Computed values

Q: What does r²SCAN give for BaSr2RhO5 [Immm]?
A: The volume is 15 Å³ per atom.

Q: What does r²SCAN give for NaLaIn2I6 [R3] (-3% uniaxial strain along [0001])?
A: The hole mass (harmonic mean over directions) is 1.587 m_e, the energy relative to the unstrained cell is 1.021 meV/atom and the uniaxial stress, positive in tension is -0.237 GPa.

Q: What does PET-OMAD-S (machine-learned potential) give for Pt4In3Al [I4/mmm] (remark: doubtful: this method may have relaxed the cell to another structure than the given one)?
A: The shear modulus (Hill average) is 32.70 GPa and the Young's modulus (Hill average) is 91.68 GPa.

Task: estimate the r2SCAN+rVV10 result for Sn2Se3 [R-3m] (on the lattice of Sn2Te3) (remark: doubtful: it relaxed to a cell whose proportions differ from the given one's by over 8%).
Answer: density of states within about 0.2 eV of the Fermi level 0.094 states/eV per atom

Q: What does r²SCAN give for Ti3FeRh2 [P4/mmm]?
A: The volume is 14 Å³ per atom.

Task: estimate the SevenNet-l3i5 (machine-learned potential) result for Ba2Ni3PdP8 [P-4m2].
Answer: energy of formation -0.7 eV per atom

Q: What does GGA-PBEsol give for NiO (nickel monoxide) [I4/m]?
A: The volume is 10 Å³ per atom.
Experiment gives NiO (Fm-3m) a volume of 9.12 Å³/atom (diffraction).

Q: What does r2SCAN+D3(BJ) give for In2SSe2 [P-3m1]?
A: The lattice constant a is 3.905 Å, the lattice constant c is 9.404 Å, the density is 5.612 g/cm³ and the mean distance to the nearest neighbour is 2.672 Å.

Task: estimate the r2SCAN+D3(BJ) result for VMo2S4Te2 [P3m1].
Answer: net moment 0.1 μB per atom

Q: What does GGA-PBEsol give for Rb2PdPtO4 [Amm2] (+1.2% biaxial strain in the (100) plane)?
A: The volume is 22 Å³ per atom.

Task: estimate the r²SCAN result for Li4AlGa3O8 [P1].
Answer: energy of formation -2.4 eV per atom

Task: estimate the LAK result for hexagonal Mn3Ge [P63/mmc] (-0.75% uniaxial strain along [0001]).
Answer: net moment 2.7 μB per atom
Experiment gives unstrained Mn3Ge (D0_22, I4/mmm) a saturation moment per atom of 0.23 μB (298 K, composition Mn3.4Ge).

Q: What does HSE give for Ba2Cu4Sn3Bi [P-4m2] (+2% biaxial strain in the (100) plane, other dimensions held)?
A: The energy relative to the unstrained cell is 7.401 meV/atom and the mean in-plane stress, positive in tension is 2.261 GPa.

Q: What does r²SCAN give for cubic tungstic oxide (at 5 GPa) (remark: doubtful)?
A: The hole mass (harmonic mean over directions) is 1.628 m_e.

Q: What does r2SCAN-L give for GeSn3S6Te2 [P3m1] (remark: doubtful: it includes the strain energy of another functional's geometry)?
A: The energy of formation is -0.3 eV per atom.

Task: estimate the r2SCAN-L result for SrMg2Nb2O8 [R3m] (remark: doubtful).
Answer: hole mass (harmonic mean over directions) 2.284 m_e